Calculated properties

Task: estimate the SevenNet-0 (machine-learned potential) result for tetragonal RuTiSr2O6 in I4/m, tetragonal (+0.8% (001) biaxial strain).
Answer: cell volume per atom 12.5 A^3/atom

Task: estimate the PET-OMat-S (machine-learned potential) result for Nb2AsP in Cm.
Answer: heat of formation -0.82 eV atom⁻¹

Task: estimate the HSE06@PBE result for spinel CdY2S4 (+1% (001) biaxial strain).
Answer: computed electronic band gap 2.12 eV

Task: estimate the PET-OMat-S (machine-learned potential) result for trigonal AlNbHfC in P-3m1, trigonal.
Answer: bulk modulus B0 144 GPa

Q: What does DFT-PBE give for ceria (CeO2) in Fm-3m, cubic (sheared by +3% between the [110] and [001] axes)?
A: The min. optical phonon freq. at Γ (imag. as negative) is 249.8 cm^-1, the direction-averaged optical dielectric constant is 7.932 and the long-wavelength index of refraction (isotropic average) is 2.816.
When unstrained CeO2 (Fm-3m) is measured, the electronic permittivity is 5.31 (single crystal, transmissivity and reflectivity). When unstrained CeO2 (fluorite, Fm-3m) is measured, the refractive index is 2.1 (visible).

Q: What does DFT-PBEsol give for rhombohedral Sb (-2.4% (0001) biaxial strain)?
A: The min. optical phonon freq. at Γ (imag. as negative) is 105.4 cm^-1.

Q: What does r2SCAN+D3(BJ) give for trigonal Zn3MgS4 in P3m1, trigonal (-0.75% (0001) biaxial strain)?
A: The E_strain is 1.051 meV/atom and the average of the two in-plane principal stresses (tension taken as positive) is -1.131 GPa.

Q: What does rev-vdW-DF2 give for tetragonal SnF4 in I4/mmm, tetragonal (-1.6% (001) biaxial strain)?
A: The E_strain is 7.576 meV/atom and the average of the two in-plane principal stresses (tension taken as positive) is -4.959 GPa.

Q: What does SevenNet-0 (machine-learned potential) give for hexagonal HgLiNa in P-6m2, hexagonal (remark: without LO-TO splitting)?
A: The highest-frequency Γ mode without LO–TO splitting is 258 cm^-1.

Task: estimate the DFT-r2SCAN result for triclinic WTa3C4 in P-1, triclinic (ordered, space group C2/m, 42% unlike pairs).
Answer: theoretical density 14.66 g/cm^3 and average nearest-neighbour interatomic distance 2.201 angstrom

Q: What does DFT-PBEsol give for MoB4 in Immm?
A: The heat of formation is -0.21 eV atom⁻¹.

Q: What does DFT-PBEsol give for orthorhombic GeSb2Se2Te2 in Imm2, orthorhombic (0.5 GPa)?
A: The cell volume per atom is 28.3 A^3/atom.

Task: estimate the DFT (LDA) result for trigonal Bi8Se3S in P3m1, trigonal (remark: doubtful: it includes the strain energy of another functional's geometry).
Answer: heat of formation -0.21 eV atom⁻¹

Q: What does DFT-PBE give for wurtzite BeS (20 GPa)?
A: The low-frequency dielectric constant is 6.7.

Q: What does DFT-PBEsol give for In2NAs in P-4m2?
A: The mean magnitude of the group velocity on the Fermi surface is 2.731 10⁵ m/s.

Q: What does PET-MAD-S 1.6 (machine-learned potential) give for rhombohedral W4Ta3 in R3, rhombohedral?
A: The Hill-averaged shear modulus GH is 83.04 GPa, the Young's modulus (Voigt–Reuss–Hill average) is 217.9 GPa, the elastic stiffness constant C11 is 307.4 GPa, the elastic stiffness constant C12 is 134.8 GPa, the elastic stiffness constant C13 is 137.4 GPa and the elastic stiffness constant C33 is 302.3 GPa.

Task: estimate the PET-OMat-S (machine-learned potential) result for Mg6Zn2BN in P4/mmm.
Answer: heat of formation -0.04 eV atom⁻¹

Q: What does CHGNet 0.3.0+D3(BJ) (machine-learned potential) give for rhombohedral NbTaLi2O6 in R3, rhombohedral?
A: The cell volume per atom is 11.1 A^3/atom.

Task: estimate the DFT-PBEsol result for Fe3CoPd3 in Imm2 (on the lattice of Fe3CoNi3).
Answer: density of states N(E) averaged over approximately EF ± 0.2 eV 1.309 states/eV per atom, spin polarization around the Fermi energy 1.73 % and maximum atom-resolved spin moment 2.449 Bohr magnetons

Q: What does GW (G0W0@PBEsol) give for rhombohedral Zn2MgO3 in R3, rhombohedral (15 GPa)?
A: The computed minimum direct energy gap is 3.353 eV.
In the lab, Zn2MgO3 (alloy, P63mc) shows a band gap of 3.99 eV (film, optical transmission).

Task: estimate the MACE-MPA-0 (machine-learned potential) result for tetragonal ZrPbO3 in P4mm, tetragonal.
Answer: cell volume per atom 15.2 A^3/atom
In experiments on ZrPbO3 (Pbam), the volume is 14.25 Å³/atom (300 K, diffraction).

Q: What does WC give for a nanosheet of Sn2SSe3 (remark: doubtful)?
A: The E_vac − E_CBM is 5.28 eV.

Q: What does PET-MAD-S 1.6 (machine-learned potential) give for monoclinic AlSbP2Br2 in P2/m, monoclinic?
A: The heat of formation is -0.24 eV atom⁻¹.

Task: estimate the rev-vdW-DF2 result for Bi2S2Te in I41md.
Answer: cell volume per atom 31.7 A^3/atom